{"formula": "K3TlP2", "sg": "Ibam, orthorhombic", "xc": "r2SCAN+rVV10", "cell volume per atom [Å³/atom]": 35}
{"formula": "NaVCl2F4", "sg": "C2/m, monoclinic", "xc": "r²SCAN", "cell volume per atom [Å³/atom]": 21}
{"formula": "Na5ScO4", "sg": "Pmmn, orthorhombic", "xc": "r²SCAN", "cell volume per atom [Å³/atom]": 15}
{"formula": "Os4Al5", "sg": "I4/mmm, tetragonal", "xc": "r²SCAN", "cell volume per atom [Å³/atom]": 14}
{"formula": "AgBO2", "sg": "I-42d, tetragonal", "xc": "r2SCAN+rVV10", "cell volume per atom [Å³/atom]": 9}
{"formula": "BaLaFe8", "sg": "I4/mmm", "xc": "r²SCAN", "cell volume per atom [Å³/atom]": 19}
{"formula": "PdCl2", "sg": "Imma, orthorhombic", "xc": "r2SCAN+rVV10", "cell volume per atom [Å³/atom]": 22, "lab value": "PdCl2 (Pnnm): volume 23.33 Å³/atom (diffraction)"}
{"formula": "KNaCr2O4", "sg": "R-3m, rhombohedral", "xc": "r2SCAN+U", "cell volume per atom [Å³/atom]": 11}
{"formula": "RbIn2SbO6", "sg": "P1, triclinic", "xc": "r²SCAN", "cell volume per atom [Å³/atom]": 18}
{"formula": "MgFeS2", "sg": "P4/mmm, tetragonal", "xc": "r²SCAN", "cell volume per atom [Å³/atom]": 17}
{"formula": "Li3ZnAlS4", "sg": "P21", "xc": "r²SCAN", "cell volume per atom [Å³/atom]": 18}
{"formula": "NiCoFe2Se8", "sg": "P2, monoclinic", "xc": "r2SCAN+rVV10", "cell volume per atom [Å³/atom]": 17}
{"formula": "LaTb3O6", "sg": "R3, rhombohedral", "xc": "r²SCAN", "cell volume per atom [Å³/atom]": 15}
{"formula": "RbTaO3", "sg": "Pm-3m, cubic", "xc": "r²SCAN", "cell volume per atom [Å³/atom]": 13, "lab value": "RbTaO3 (C2/m): volume 16.53 Å³/atom (diffraction)"}
{"formula": "NaInSe2", "sg": "R-3m, rhombohedral", "xc": "r2SCAN+rVV10", "cell volume per atom [Å³/atom]": 24, "lab value": "volume 23.79 Å³/atom (diffraction)"}
{"formula": "RbFeO2", "sg": "Fd-3m", "xc": "r²SCAN", "cell volume per atom [Å³/atom]": 19, "lab value": "RbFeO2 (Pbca): volume 16.86 Å³/atom (298 K, diffraction)"}
{"formula": "ErNiSi2", "sg": "Cmcm, orthorhombic", "xc": "r²SCAN", "cell volume per atom [Å³/atom]": 16, "lab value": "volume 15.99 Å³/atom (295 K, diffraction)"}
{"formula": "Ba4Mn3O9", "sg": "Imm2, orthorhombic", "xc": "r2SCAN+U", "cell volume per atom [Å³/atom]": 15}
{"formula": "VS2Cl2", "sg": "C2/m, monoclinic", "xc": "PBE", "cell volume per atom [Å³/atom]": 25}
{"formula": "Fe2OCl4", "sg": "C2/m, monoclinic", "xc": "r²SCAN", "cell volume per atom [Å³/atom]": 27}
{"formula": "NH4HPCl3", "sg": "C2/m, monoclinic", "xc": "r2SCAN+D4", "cell volume per atom [Å³/atom]": 16}
{"formula": "AgCu2VSe4", "sg": "P-42m", "xc": "r2SCAN+rVV10", "cell volume per atom [Å³/atom]": 23}
{"formula": "BaNiMn2O6", "sg": "Cmcm, orthorhombic", "xc": "PBE", "cell volume per atom [Å³/atom]": 14}
{"formula": "Th2UO6", "sg": "P-3m1", "xc": "r²SCAN", "cell volume per atom [Å³/atom]": 14}
{"formula": "Cu2ZnTiTe4", "sg": "I-42m, tetragonal", "xc": "r2SCAN+rVV10", "cell volume per atom [Å³/atom]": 27}
{"formula": "Cs2PtBr6", "sg": "P-3m1, trigonal", "xc": "r2SCAN+rVV10", "cell volume per atom [Å³/atom]": 33}
{"formula": "Mg5O3(TeO3)2", "sg": "P1", "xc": "r2SCAN+rVV10", "cell volume per atom [Å³/atom]": 13}
{"formula": "BaCu2In2Se5", "sg": "P222_1, orthorhombic", "xc": "HSEsol", "cell volume per atom [Å³/atom]": 25}
{"formula": "Ta3MnFe2", "sg": "P4/mmm, tetragonal", "xc": "r²SCAN", "cell volume per atom [Å³/atom]": 14}
{"formula": "Li4NCl", "sg": "R-3m, rhombohedral", "xc": "r²SCAN", "cell volume per atom [Å³/atom]": 12}
{"formula": "CuCr(SO4)3", "sg": "R-3", "xc": "r²SCAN", "cell volume per atom [Å³/atom]": 12}
{"formula": "LaNI", "sg": "C2/m, monoclinic", "xc": "r2SCAN+rVV10", "cell volume per atom [Å³/atom]": 26}